Simulation summary

Compound; Space group; Case; Method; Result; experiment
GaAlSSe₂; Cc, no. 9; ε_biax = -1.5% in the (001) plane; hybrid DFT (HSE06); "unit-cell parameter a 6.525 Å; b lattice parameter 11.51 Å; unit-cell parameter c 6.686 Å; ρ 3.994 g/cc; nearest-neighbor distance averaged over all atoms 2.285 Å; distance from aluminum to the closest atom in its first coordination shell 2.187 Å"; -
In₅GaP₅Sb; Pmm2, no. 25; -; DFT (r2SCAN); "unit-cell parameter a 4.193 Å; b lattice parameter 4.194 Å; unit-cell parameter c 17.86 Å; ρ 4.865 g/cc; nearest-neighbor distance averaged over all atoms 2.548 Å"; -
barium zincate; P3₁21, no. 152; uniaxial [11̄00] strain of -1%; hybrid DFT (HSE06); "unit-cell parameter a 5.849 Å; unit-cell parameter c 6.748 Å; ρ 5.809 g/cc; nearest-neighbor distance averaged over all atoms 2.105 Å; distance from zinc to the closest atom in its first coordination shell 1.926 Å; distance from Zn to its farthest first-shell neighbor 2.032 Å"; unstrained BaZnO2 (P3121): a = 5.886, c = 6.734 Å (diffraction)
ordered Rb₀.₂K₀.₈F; C2/m, no. 12; -; DFT (r2SCAN); "unit-cell parameter a 12.63 Å; b lattice parameter 3.804 Å; unit-cell parameter c 9.332 Å; ρ 2.868 g/cc; nearest-neighbor distance averaged over all atoms 2.649 Å; lattice parameter β (conventional cell) 119.5 °"; -
silicon carbide; Imm2, no. 44; ε_biax = -1.5% in the (001) plane; DFT (r2SCAN); "unit-cell parameter a 3.022 Å; b lattice parameter 5.551 Å; unit-cell parameter c 5.260 Å; ρ 3.018 g/cc; nearest-neighbor distance averaged over all atoms 1.736 Å; distance from silicon to the closest atom in its first coordination shell 1.859 Å"; unstrained SiC (α, P63mc): density 3.214 g/cm³
Mg2PtRhCu4; I4/mmm; -; DFT (r2SCAN); "unit-cell parameter a 5.278 Å; unit-cell parameter c 7.689 Å; ρ 9.316 g/cc; nearest-neighbor distance averaged over all atoms 2.639 Å"; -
RhCuTe4; P2/m; -0.8% uniaxial strain along [100]; DFT (r2SCAN); "unit-cell parameter a 5.368 Å; b lattice parameter 3.979 Å; unit-cell parameter c 7.203 Å; ρ 7.306 g/cc; nearest-neighbor distance averaged over all atoms 2.623 Å; distance from copper to the closest atom in its first coordination shell 2.582 Å"; -
ordered NbSe₀.₇₅S₀.₂₅; P6̄m2, no. 187; at 10 gigapascals; DFT (r2SCAN); "unit-cell parameter a 6.678 Å; unit-cell parameter c 3.409 Å; ρ 8.081 g/cc; nearest-neighbor distance averaged over all atoms 2.516 Å; distance from selenium to the closest atom in its first coordination shell 2.595 Å; distance from Se to its farthest first-shell neighbor 2.638 Å"; -
Ti3RuAl2; P4/mmm; -; DFT (r2SCAN); "unit-cell parameter a 3.133 Å; unit-cell parameter c 9.414 Å; ρ 5.365 g/cc; nearest-neighbor distance averaged over all atoms 2.697 Å; average distance from Ti to its 14 nearest neighbors 2.895 Å"; -
GaIn4P2As3; Imm2; +2% biaxial strain in the (001) plane; DFT (r2SCAN); "unit-cell parameter a 4.273 Å; b lattice parameter 4.283 Å; unit-cell parameter c 29.14 Å; ρ 5.080 g/cc; nearest-neighbor distance averaged over all atoms 2.567 Å; distance from gallium to the closest atom in its first coordination shell 2.465 Å"; -
ScGaAl2N4; Pmm2; -1% biaxial strain in the (001) plane; DFT (r2SCAN); "unit-cell parameter a 3.163 Å; b lattice parameter 6.341 Å; unit-cell parameter c 4.589 Å; ρ 4.053 g/cc; nearest-neighbor distance averaged over all atoms 1.927 Å; distance from aluminum to the closest atom in its first coordination shell 1.900 Å"; -
Cd₄Zn₂Se₂Te₃S; P1, no. 1; ε_biax = +2% in the (100) plane; hybrid DFT (HSE06); "unit-cell parameter a 6.990 Å; b lattice parameter 7.678 Å; unit-cell parameter c 7.681 Å; ρ 5.335 g/cc; nearest-neighbor distance averaged over all atoms 2.566 Å; distance from zinc to the closest atom in its first coordination shell 2.394 Å"; -
YAuSn; P6₃mc, no. 186; -; DFT (r2SCAN); "unit-cell parameter a 4.669 Å; unit-cell parameter c 7.482 Å; ρ 9.512 g/cc; nearest-neighbor distance averaged over all atoms 2.865 Å"; a = 4.636 Å (X-ray diffraction)
copper indium telluride; I4̄2d, no. 122; ε_biax = -0.5% in the (110) plane; hybrid DFT (HSE06); "unit-cell parameter a 6.246 Å; unit-cell parameter c 12.47 Å; ρ 5.921 g/cc; nearest-neighbor distance averaged over all atoms 2.654 Å; distance from copper to the closest atom in its first coordination shell 2.603 Å; distance from Cu to its farthest first-shell neighbor 2.607 Å"; unstrained CuInTe2 (chalcopyrite, I-42d): a = 6.17 Å (300 K), density 6.1 g/cm³
spinel ZnGa2O4; Fd-3m; -0.5% uniaxial strain along [111]; DFT (r2SCAN); "unit-cell parameter a 8.321 Å; ρ 6.198 g/cc; nearest-neighbor distance averaged over all atoms 1.974 Å; distance from gallium to the closest atom in its first coordination shell 1.988 Å; distance from Ga to its farthest first-shell neighbor 1.991 Å; mean transverse strain ε_trans 0.126 %"; "unstrained ZnGa2O4 (H1_1 (spinel type), Fd-3m): a = 8.34 Å (diffraction); unstrained ZnGa2O4 (spinel, Fd-3m): density 6.08 g/cm³ (X-ray density)"
vanadium ditelluride; P6̄m2, no. 187; ε_biax = +1% in the (0001) plane; r²SCAN+rVV10; "unit-cell parameter a 3.640 Å; unit-cell parameter c 21.49 Å; ρ 6.184 g/cc; nearest-neighbor distance averaged over all atoms 2.718 Å; distance from vanadium to the closest atom in its first coordination shell 2.717 Å; distance from V to its farthest first-shell neighbor 2.718 Å"; -
Ba₂CuZn; R3m, no. 160; at 1.5 gigapascals; DFT (r2SCAN); "unit-cell parameter a 4.446 Å; unit-cell parameter c 24.39 Å; ρ 4.815 g/cc; nearest-neighbor distance averaged over all atoms 2.946 Å; distance from zinc to the closest atom in its first coordination shell 2.567 Å; distance from Zn to its farthest first-shell neighbor 2.567 Å"; -
AgGaSe2; P-4m2; +2.4% uniaxial strain along [110]; DFT (r2SCAN); "unit-cell parameter a 3.973 Å; unit-cell parameter c 6.317 Å; ρ 5.591 g/cc; nearest-neighbor distance averaged over all atoms 2.492 Å; distance from silver to the closest atom in its first coordination shell 2.639 Å; distance from Ag to its farthest first-shell neighbor 2.639 Å"; unstrained AgGaSe2 (chalcopyrite, I-42d): density 5.7 g/cm³ (298 K)
platinum digermanide; Pnnm, no. 58; uniaxial [001] strain of +2.4%; DFT (r2SCAN); "unit-cell parameter a 5.723 Å; b lattice parameter 6.198 Å; unit-cell parameter c 3.027 Å; ρ 10.53 g/cc; nearest-neighbor distance averaged over all atoms 2.508 Å; distance from germanium to the closest atom in its first coordination shell 2.504 Å"; PtGe2 (Pnnm): a = 5.779, b = 6.197, c = 2.914 Å (diffraction, on the paper's own axes)
Ta₈Hg; I4/mmm, no. 139; -; DFT (r2SCAN); "unit-cell parameter a 9.745 Å; unit-cell parameter c 3.455 Å; ρ 16.68 g/cc; nearest-neighbor distance averaged over all atoms 2.843 Å"; -
LaRuIrGa₂; I4̄m2, no. 119; -; DFT (r2SCAN); "unit-cell parameter a 4.410 Å; unit-cell parameter c 9.682 Å; ρ 10.08 g/cc; nearest-neighbor distance averaged over all atoms 2.632 Å"; -
TaNb₂N₅; Cmc2₁, no. 36; -; DFT (PBEsol); "unit-cell parameter a 3.872 Å; b lattice parameter 10.23 Å; unit-cell parameter c 10.23 Å; ρ 7.160 g/cc; nearest-neighbor distance averaged over all atoms 1.990 Å"; -
CaCdZn2S4; Amm2; -; DFT (r2SCAN); "unit-cell parameter a 4.003 Å; b lattice parameter 7.975 Å; unit-cell parameter c 11.79 Å; ρ 3.631 g/cc; nearest-neighbor distance averaged over all atoms 2.416 Å; distance from zinc to the closest atom in its first coordination shell 2.332 Å"; -
aluminum phosphate; P2₁, no. 4; ε_biax = -1.2% in the (001) plane; hybrid DFT (HSE06); "unit-cell parameter a 5.021 Å; b lattice parameter 8.348 Å; unit-cell parameter c 5.134 Å; ρ 2.154 g/cc; nearest-neighbor distance averaged over all atoms 1.554 Å; distance from aluminum to the closest atom in its first coordination shell 1.724 Å"; unstrained AlPO4 (rhombohedral): density 2.56 g/cm³ (298 K)
La2PtCu3; Pmm2; -; DFT (r2SCAN); "unit-cell parameter a 3.906 Å; b lattice parameter 4.251 Å; unit-cell parameter c 7.645 Å; ρ 8.680 g/cc; nearest-neighbor distance averaged over all atoms 2.682 Å; average distance from Cu to its 3 nearest neighbors 2.483 Å"; -
Mg₄SnSe₂Te₃; R3m, no. 160; ε_biax = -1% in the (0001) plane; DFT (r2SCAN); "unit-cell parameter a 4.087 Å; unit-cell parameter c 51.63 Å; ρ 5.047 g/cc; nearest-neighbor distance averaged over all atoms 2.891 Å; distance from tellurium to the closest atom in its first coordination shell 2.923 Å; distance from Te to its farthest first-shell neighbor 3.132 Å"; -
In3Ga2N4As; R3m; -; DFT (r2SCAN); "unit-cell parameter a 3.546 Å; unit-cell parameter c 44.08 Å; ρ 6.381 g/cc; nearest-neighbor distance averaged over all atoms 2.086 Å; distance from nitrogen to the closest atom in its first coordination shell 1.917 Å; distance from N to its farthest first-shell neighbor 2.179 Å"; -
LiMgH3; R3c; -; DFT (r2SCAN); "unit-cell parameter a 4.937 Å; unit-cell parameter c 13.30 Å; ρ 1.216 g/cc; nearest-neighbor distance averaged over all atoms 1.918 Å; average distance from Mg to its 6 nearest neighbors 1.954 Å"; -
BeHgGeSe₄; I4̄, no. 82; -; hybrid DFT (HSE06); "unit-cell parameter a 5.715 Å; unit-cell parameter c 10.40 Å; ρ 5.845 g/cc; nearest-neighbor distance averaged over all atoms 2.327 Å"; -
orthorhombic copper germanium selenide; Imm2, no. 44; ε_biax = +0.5% in the (001) plane; DFT (r2SCAN); "unit-cell parameter a 4.007 Å; b lattice parameter 11.78 Å; unit-cell parameter c 5.503 Å; ρ 5.581 g/cc; nearest-neighbor distance averaged over all atoms 2.390 Å; distance from germanium to the closest atom in its first coordination shell 2.379 Å"; "Cu2GeSe3 (Imm2): a = 5.55 Å (on the paper's own axes); unstrained Cu2GeSe3 (Imm2): density 5.57 g/cm³"
barium orthogermanate; I4/mmm, no. 139; -; hybrid DFT (HSE06); "unit-cell parameter a 3.982 Å; unit-cell parameter c 13.03 Å; ρ 6.609 g/cc; nearest-neighbor distance averaged over all atoms 2.145 Å; distance from oxygen to the closest atom in its first coordination shell 1.861 Å; distance from O to its farthest first-shell neighbor 1.991 Å"; Ba2GeO4 (orthorhombic, Pnma): density 5.71 g/cm³
ordered Cs₀.₂K₀.₈H; C2/m, no. 12; -; DFT (r2SCAN); "unit-cell parameter a 13.63 Å; b lattice parameter 4.090 Å; unit-cell parameter c 10.13 Å; ρ 1.987 g/cc; nearest-neighbor distance averaged over all atoms 2.798 Å; lattice parameter β (conventional cell) 119.4 °"; -